formula; symmetry; system; functional; remark; result; measured
C5F2BrI2N; No. 14; -; r²SCAN+D3(BJ); -; electron effective mass m* 1.89 m₀; -
intermetallic Fe2Pt3Pd2; No. 12; parallel magnetic moments; DFT (r2SCAN); -; net spin moment 1.1 μ_B/atom; -
KYbBr3; Pm-3m; +1.5% biaxial strain in the (111) plane, other dimensions held; r²SCAN+SOC; -; electron effective mass m* 0.38 m₀; -
C16H4Cl4N4; P-1; at 1.5 GPa; rVV10; -; average volume per atom 11 Å³/atom; C16H4Cl4N4 (P-1) at ambient pressure: volume 12.89 Å³/atom (296 K, diffraction)
Se; No. 12; pressure: 8 GPa; r²SCAN+D3(BJ); doubtful: the k-mesh, or the interpolation on it, may be too coarse; average volume per atom 21 Å³/atom; Se (P21/c) at ambient pressure: volume 29.25 Å³/atom (150 K, diffraction)
barium lead tin oxide (BaPbSnO4); No. 36; -; SevenNet-0 (machine-learned potential); without LO-TO splitting; ω_max(Γ) 674 cm⁻¹; -
rubidium sodium scandium sulfide (RbNaSc2S4); No. 187; -; TM; -; electron effective mass m* 0.66 m₀; -
intermetallic CaPdIn6; No. 123; -; PET-OMAD-S (machine-learned potential); -; "G_Hill 14.94 GPa; VRH-averaged elastic modulus E 40.99 GPa; stiffness matrix element C11 71.07 GPa; stiffness matrix element C12 38.46 GPa; stiffness matrix element C13 46.51 GPa; stiffness matrix element C33 76.37 GPa"; -
La2Fe2SiGe3; No. 6; -; DFT-PBEsol; -; calculated band gap Eg 0.0 eV; -
WO3; Pbcn; at 8 GPa; r²SCAN+SOC; -; electron effective mass m* 0.46 m₀; WO3 (P21/c) at ambient pressure: electron mass 0.9 m_e (298 K, approximate value)
gallium phosphide (GaP5); No. 9; pressure: 6 GPa; DFT (LDA); -; mean density of states in a window of roughly ±0.4 eV centred on EF 0.259 states/eV per atom; -
SeS; No. 1; pressure: 6 GPa; HSE06+D3; -; "maximum first-shell Se–neighbour separation r_max 2.376 Å; volumetric change -28.14 %"; -
BaPdRhGe2; F222; at 0.5 GPa; DFT (r2SCAN); -; "maximum first-shell Pd–neighbour separation r_max 2.511 Å; volumetric change -0.861 %"; -
Na3BrI2; No. 8; chemically ordered, P1; DFT-PBEsol; -; energy relative to the ordered Imm2 structure 1.675 meV per atom; -
Ba2SbAsO6; Cm; -; SevenNet-l3i5+D3(BJ) (machine-learned potential); -; average volume per atom 15 Å³/atom; -
Ir4NiCu5; P3m1; -; vdW-DF-C09; -; "mean density of states in a window of roughly ±0.2 eV centred on EF 0.956 states/eV per atom; DOS spin polarization near EF -4.13 %; max. atomic spin moment ms 0.448 μB"; -
sodium silver gold selenide (Na2AgAuSe2); No. 187; -; MS0; -; mean density of states in a window of roughly ±0.2 eV centred on EF 0.037 states/eV per atom; -
As2Se3; No. 12; uniaxial strain ∥ [010]: -1%; rev-vdW-DF2; -; calculated lowest direct bandgap 0.607 eV; unstrained As2Se3 (phase not stated): smallest direct gap 2.2 eV (single crystal, optical absorption and photoconduction)
intermetallic Hf4ZrNi5; No. 123; -; PET-OMat-S (machine-learned potential); -; "stiffness matrix element C44 32.48 GPa; Poisson's ratio (Voigt–Reuss–Hill average) 0.399; polycrystalline longitudinal sound velocity 4.009 km s⁻¹; transverse sound velocity vt of the polycrystalline aggregate 1.643 km s⁻¹; θD from elastic constants 219.3 K"; -
Fe5B2Si; No. 140; -; DFT-PBEsol; -; "mean density of states in a window of roughly ±0.4 eV centred on EF 0.902 states/eV per atom; DOS spin polarization near EF -40.45 %; max. atomic spin moment ms 1.924 μB"; -
intermetallic Co3Sn2; No. 123; -; DFT-PBEsol; doubtful; net spin moment 0.5 μ_B/atom; -
zinc-blende BeSe; No. 216; -3% biaxial strain in (111), no Poisson relaxation; DFT-PBEsol; -; calculated lowest direct bandgap 4.299 eV; unstrained BeSe (zincblende, F-43m): smallest direct gap 5.5 eV (direct gap at zone centre)
radium lead chloride (RaPbCl6); No. 148; -; DFT-PBEsol; -; electron effective mass m* 0.94 m₀; -
LiVPO5; Aem2; -; HSE03; -; calculated band gap Eg 3.2 eV; -
lead magnesium oxide (PbMg2O3); No. 71; -; DFT-PBEsol; -; average volume per atom 12 Å³/atom; -
intermetallic CaCu2Al; No. 166; -; DFT (LDA); -; θD from elastic constants 358.6 K; -
Nb2MoSe2Te4; P3m1; -; r²SCAN+rVV10; -; mean density of states in a window of roughly ±0.2 eV centred on EF 0.714 states/eV per atom; -
inverse perovskite Sc3InN; -; uniaxial strain ∥ [001]: +1.5%; AM05; -; "reflectivity R(λ = 589 nm) 53.40 %; refractive index at 589 nm 4.138; extinction coefficient κ (λ = 589 nm) 3.020; refractive index at 193 nm 1.063; extinction coefficient κ (λ = 193 nm) 2.039"; -
intermetallic PtNi2Ga; No. 119; pressure: 5 GPa; DFT-PBEsol; -; "mean density of states in a window of roughly ±0.2 eV centred on EF 1.222 states/eV per atom; average electron speed at the Fermi level 2.223 10⁵ m/s"; -
RaAgSF; No. 129; uniaxial strain ∥ [001]: -1.5%; TASK; -; electron effective mass m* 0.41 m₀; -
hafnium titanium molybdenum carbide (HfTi3MoC5); No. 160; -; PET-OMat-S (machine-learned potential); -; lowest optical phonon frequency at Γ (imaginary shown as negative) 90.32 cm⁻¹; -
cadmium aluminum oxide (CdAl2O4); No. 11; ε_biax = -1% in the (001) plane; DFT-PBEsol; -; average volume per atom 10 Å³/atom; -